With DFT-PBEsol, we obtain for the rhombohedral FeNi₆ (10-11) surface in R-3 (slab thickness = 4.1 Å) an E_vac − E_F of 4.67 eV.
With r2SCAN+SOC, we obtain for Ga at the Mo position (GaMo) in AlB2-type molybdenum diboride (site fraction 1/8) an electronic DOS in a window of about ±0.4 eV centered on the Fermi energy of 0.446 states/eV per atom.
Calculations on Tl at the Ga position (TlGa) in chalcopyrite copper gallium diselenide (site fraction 1/8) with hybrid DFT (HSE06) (remark: doubtful: it includes the strain energy of another functional's geometry) yield a substitutional energy of 1.38 eV.
Calculations on tetragonal tantalum dioxide in I4₁/a with hybrid DFT (HSE06) yield a calculated largest energy gap near the Fermi level of 2.231 eV and a calculated energy separation between the highest filled and lowest empty states of 1.152 eV. In the lab, TaO2 (P42/mnm) shows a band gap of 0.3 eV (film, spectroscopic ellipsometry).
With r2SCAN+SOC, we obtain for the (11-20) surface of Ba2PtCuZn6 in R-3m (9.9 Å film) an E_vac − E_F of 3.33 eV.
Calculations on the (0001) surface of MnFe3 in P63/mmc (7.8 Å film) with DFT (r2SCAN) yield an E_vac − E_F of 4.62 eV.
Calculations on monoclinic CsRb₃Cu₂As₂ in Pm with PET-OMat-S (machine-learned potential) yield a formation energy from the elements of -0.30 eV per atom.
Calculations on P at the O position (PO) (site 6 of 6) in monoclinic Ca₂LaNbO₆ in Pc (site fraction 1/24) with DFT (r2SCAN) yield a substitutional energy of 6.80 eV.
Calculations on orthorhombic Pb₃SnSeTe₃ in Pmm2 with r2SCAN+rVV10 yield a calculated largest energy gap near the Fermi level of 0.335 eV and a calculated energy separation between the highest filled and lowest empty states of 0.335 eV.
With PBEsol+D3(BJ), we obtain for the hexagonal ordered Ba₀.₅Sr₀.₅Au₂ (11-20) surface in P6/mmm (slab thickness = 4.8 Å) (remark: doubtful) an E_vac − E_F of 4.26 eV.
Calculations on neutral antisite Zn on the Cd sublattice (ZnCd) (4-fold site) in orthorhombic Cd₃ZnSn₂O₈ in Imm2 (28-atom host supercell) with DFT (r2SCAN) yield an average outward relaxation of the first-neighbor shell around the defect of -0.126 Å and a largest displacement of a host atom of 0.135 Å.
With hybrid DFT (HSE06), we obtain for the cubic VIrCoAl (110) surface in F-43m (slab thickness = 4.2 Å) (remark: doubtful) an E_vac − E_F of 4.67 eV.